Calculations on orthorhombic Na₂AgCuO₄ (Amm2) (+1% biaxial strain in the (100) plane) with DFT-PBE yield a lattice constant a of 5.653 Å, a unit-cell parameter b of 3.774 Å, a lattice parameter c of 11.25 Å, a calculated density of 3.892 g cm⁻³, an average nearest-neighbor distance of 2.017 Å and a minimum distance from Na to its nearest neighbors of 2.373 Å.
Calculations on rhombohedral ErFe₆Co₆B₆ (R3̄m) with DFT-PBE yield a lattice constant a of 9.402 Å and a lattice parameter c of 7.395 Å.
Calculations on orthorhombic SnSiO₄ (C222₁) (+1% biaxial strain in the (001) plane) with DFT-PBEsol yield a lattice constant a of 7.259 Å, a unit-cell parameter b of 7.284 Å, a lattice parameter c of 7.446 Å, a calculated density of 3.556 g cm⁻³, an average nearest-neighbor distance of 1.693 Å and a minimum distance from O to its nearest neighbors of 1.643 Å.
Calculations on tetragonal SrPbTi₂O₆ (I4mm) (-2.25% uniaxial strain along [001]) with DFT-PBEsol yield a lattice constant a of 5.532 Å, a lattice parameter c of 7.805 Å, a calculated density of 6.765 g cm⁻³, an average nearest-neighbor distance of 2.050 Å, a minimum distance from Ti to its nearest neighbors of 1.843 Å and a ⟨ε⊥⟩ of 0.509 %.
With DFT-PBEsol, we obtain for orthorhombic LiGaS₂ (Pmn2₁) a lattice constant a of 3.803 Å, a unit-cell parameter b of 7.951 Å, a lattice parameter c of 5.363 Å, a calculated density of 2.883 g cm⁻³ and an average nearest-neighbor distance of 2.261 Å. Experiment gives LiGaS2 (Pna21) a density of 2.94 g/cm³ (calculated X-ray density).
With DFT-PBEsol, we obtain for rhombohedral GeSi₃ (R3m) a lattice constant a of 3.878 Å, a lattice parameter c of 18.99 Å, a calculated density of 3.159 g cm⁻³ and an average nearest-neighbor distance of 2.361 Å.
With rev-vdW-DF2, we obtain for AlB3N4 (Pm) (+2% uniaxial strain along [100]) a lattice constant a of 4.561 Å, a unit-cell parameter b of 2.626 Å, a lattice parameter c of 5.224 Å, a calculated density of 3.105 g cm⁻³, an average nearest-neighbor distance of 1.549 Å and a minimum distance from Al to its nearest neighbors of 1.825 Å.
Calculations on tetragonal MgZrOs₂C₄ (P4mm) (-1% biaxial strain in the (110) plane) with DFT-PBE yield a lattice constant a of 3.673 Å, a lattice parameter c of 7.223 Å, a calculated density of 9.272 g cm⁻³, an average nearest-neighbor distance of 1.770 Å, a minimum distance from Mg to its nearest neighbors of 2.113 Å and a first-shell Mg bond distance (max.) of 2.113 Å.
Calculations on orthorhombic InGa₂P₃ (Imm2) (-2% biaxial strain in the (001) plane) with DFT-PBEsol yield a lattice constant a of 3.858 Å, a unit-cell parameter b of 11.59 Å, a lattice parameter c of 5.701 Å, a calculated density of 4.522 g cm⁻³, an average nearest-neighbor distance of 2.365 Å and a minimum distance from Ga to its nearest neighbors of 2.334 Å.
With PBE+D3(BJ), we obtain for Sn5S3Se7 (Cm) (+1.6% biaxial strain in the (010) plane) a lattice constant a of 13.80 Å, a unit-cell parameter b of 3.768 Å, a lattice parameter c of 14.68 Å, a calculated density of 5.417 g cm⁻³, an average nearest-neighbor distance of 2.670 Å and a minimum distance from Sn to its nearest neighbors of 2.603 Å.
Calculations on Mg7Li (P-6m2) (-1.5% biaxial strain in the (0001) plane) with DFT-PBEsol yield a lattice constant a of 6.238 Å, a lattice parameter c of 5.092 Å, a calculated density of 1.713 g cm⁻³, an average nearest-neighbor distance of 3.103 Å, a minimum distance from Li to its nearest neighbors of 3.107 Å and a first-shell Li bond distance (max.) of 3.119 Å.
Calculations on 2H-GaP (-0.8% uniaxial strain along [0001]) with DFT-PBEsol yield a lattice constant a of 3.836 Å, a lattice parameter c of 6.265 Å, a calculated density of 4.189 g cm⁻³, an average nearest-neighbor distance of 2.349 Å, a minimum distance from P to its nearest neighbors of 2.349 Å and a first-shell P bond distance (max.) of 2.350 Å. Experiment gives GaP (P63mc) a = 3.842, c = 6.335 Å (nanostructure, synchrotron X-ray diffraction). Experiment gives unstrained GaP (cubic, F-43m) a density of 4.138 g/cm³ (300 K).